BEEF-vdW predicts that Th3P4-type hafnium(IV) nitride has a shear modulus (isotropic average) of 116 GPa, a Young's modulus (isotropic average) of 292 GPa, a Poisson coefficient ν in the isotropic approximation of 0.263, a second-order elastic constant C11 of 383 GPa, a second-order elastic constant C12 of 117 GPa and a second-order elastic constant C13 of 117 GPa.

LAK predicts that hP12-tungsten diboride (space group P6₃/mmc) has a shear modulus (isotropic average) of 231 GPa, a Young's modulus (isotropic average) of 561 GPa, a Poisson coefficient ν in the isotropic approximation of 0.215, a second-order elastic constant C11 of 617 GPa, a second-order elastic constant C12 of 141 GPa and a second-order elastic constant C13 of 191 GPa.

r²SCAN0 gives gadolinium hexaboride (space group Pm3̄m) a shear modulus (isotropic average) of 109 GPa, a Young's modulus (isotropic average) of 273 GPa, a Poisson coefficient ν in the isotropic approximation of 0.256, a second-order elastic constant C11 of 503 GPa, a second-order elastic constant C12 of 27.9 GPa and a second-order elastic constant C13 of 27.9 GPa. Experimentally, it has a Young's modulus of 209 GPa (polycrystal, 96.7% dense), a C11 of 467 GPa (single crystal, 200 K, ultrasonic) and a C12 of 51 GPa (single crystal, 200 K, ultrasonic).

revTPSS predicts that potassium niobate (space group Pm3̄m) has a shear modulus (isotropic average) of 118 GPa, a Young's modulus (isotropic average) of 292 GPa, a Poisson coefficient ν in the isotropic approximation of 0.235, a second-order elastic constant C11 of 405 GPa, a second-order elastic constant C12 of 72.9 GPa and a second-order elastic constant C13 of 72.9 GPa. Experiment gives KNbO3 (Pm-3m) a C11 of 255 GPa (cubic perovskite) and a C12 of 80 GPa (cubic, high-temperature cubic phase).

vdW-DF2 gives Y₃Ga₅O₁₂ garnet a shear modulus (isotropic average) of 76.1 GPa, a Young's modulus (isotropic average) of 194 GPa, a Poisson coefficient ν in the isotropic approximation of 0.272, a second-order elastic constant C11 of 234 GPa, a second-order elastic constant C12 of 95.0 GPa and a second-order elastic constant C13 of 95.0 GPa. When Y3Ga5O12 (Ia-3d) is measured, the shear modulus is 92 GPa (garnet, single crystal, average from measured elastic constants, Brillouin scattering), the Young's modulus is 235 GPa (garnet, single crystal, average from measured elastic constants, Brillouin scattering), the Poisson's ratio is 0.28 (garnet, single crystal, average from measured elastic constants, Brillouin scattering), the C11 is 290 GPa (garnet) and the C12 is 117 GPa (garnet).

r²SCAN0 predicts that AlN₃Ti₄ (space group P6₃/mmc) has a shear modulus (isotropic average) of 169 GPa, a Young's modulus (isotropic average) of 409 GPa, a Poisson coefficient ν in the isotropic approximation of 0.208, a second-order elastic constant C11 of 463 GPa, a second-order elastic constant C12 of 134 GPa and a second-order elastic constant C13 of 122 GPa. When it is measured, the shear modulus is 127 GPa (polycrystal, under 1 vol% TiN), the Young's modulus is 310 GPa (polycrystal, 295 K, ultrasonic pulse-echo) and the Poisson's ratio is 0.22 (polycrystal, 295 K, ultrasonic pulse-echo).

HSE06+D3 predicts that hexagonal ReB2 (space group P63/mmc) has a shear modulus (isotropic average) of 320 GPa, a Young's modulus (isotropic average) of 753 GPa, a Poisson coefficient ν in the isotropic approximation of 0.177, a second-order elastic constant C11 of 738 GPa, a second-order elastic constant C12 of 186 GPa and a second-order elastic constant C13 of 132 GPa. As measured, it has a shear modulus of 276 GPa (polycrystal, 300 K, resonant ultrasound spectroscopy), a Young's modulus of 712 GPa (polycrystal, nanoindentation), a Poisson's ratio of 0.21 (hexagonal ReB2 type, 295 K, resonant ultrasound spectroscopy), a C11 of 674 GPa (hexagonal ReB2 type, 295 K, resonant ultrasound spectroscopy), a C12 of 192 GPa (hexagonal ReB2 type, 295 K, resonant ultrasound spectroscopy) and a C13 of 185 GPa (295 K, resonant ultrasound spectroscopy).

RPBE gives NaCl-type terbium nitride a shear modulus (isotropic average) of 114 GPa, a Young's modulus (isotropic average) of 273 GPa, a Poisson coefficient ν in the isotropic approximation of 0.194, a second-order elastic constant C11 of 297 GPa, a second-order elastic constant C12 of 74.4 GPa and a second-order elastic constant C13 of 74.4 GPa.